When Ga₂NiPt (space group P4/mmm) ((001) in-plane biaxial strain of +2.4%) is calculated with MACE-MPA-0 (machine-learned potential), the total energy per atom referenced to zero strain is 6.826 meV atom⁻¹ and the avg. in-plane stress (+ = tension) is 3.598 GPa.

We ran PBEsol on ordered Sr₀.₅Ba₀.₅HfO₃ (space group Fm-3m) and found that its average volume per atom is 14.0 A^3/atom.

We ran PBE on a sheet of HfSSe (-0.8% uniaxial strain along a shortest lattice vector) and found that its total energy per atom referenced to zero strain is 0.624 meV atom⁻¹ and its uniaxial stress (tension positive) is -0.641 N/m.

We ran PBEsol on Al₂Au₂Pr (space group P4/nmm) ((110) in-plane biaxial strain of -1.5%) and found that its average volume per atom is 19.6 A^3/atom.

When InBAsSb (space group Pmm2) (pressurized to 4.5 GPa) is calculated with LAK, the DOS near EF (about ±0.2 eV) is 0.294 states/eV per atom and the Fermi velocity averaged over the Fermi surface is 7.810 10⁵ m/s.

We ran LDA on Janus PtSSe (space group P3m1) (P3m1 order with 50% unlike pairs) (remark: doubtful: it includes the strain energy of another functional's geometry) and found that its energy relative to the P3m1 ordering with 25% unlike pairs is -4.688 meV atom⁻¹.

When α-cesium chloride (space group Pm-3m) is calculated with r2SCAN, the average volume per atom is 35.5 A^3/atom. In experiments on CsCl (Pm-3m), the volume is 34.84 Å³/atom (diffraction).

When Ru₂AsTe (space group Pmm2) is calculated with r2SCAN, the DOS near EF (about ±0.2 eV) is 0.433 states/eV per atom and the Fermi velocity averaged over the Fermi surface is 3.990 10⁵ m/s.

When Mg₂AsBr (space group R3m) is calculated with PBE+D3(BJ), the lowest q = 0 optical phonon frequency ν_opt (minus sign if imaginary) is 47.01 cm-1.

When ordered Hg₀.₅Zn₀.₅S (space group P6₃mc) is calculated with r2SCAN, the electron effective mass m* is 0.10 mₑ.

When ordered AlTa₀.₅Nb₀.₅O₄ (space group Pnc2) (ε_biax = +1.5% in the (100) plane, all other strains zero) is calculated with PBEsol, the hole effective mass (harmonic mean over directions) is 1.462 mₑ, the total energy per atom referenced to zero strain is 7.221 meV atom⁻¹ and the avg. in-plane stress (+ = tension) is 7.980 GPa.

We ran BLYP on a sheet of ordered In₀.₇₅Ga₀.₂₅Te (+1.5% in-plane biaxial strain) and found that its electron effective mass m* is 0.14 mₑ.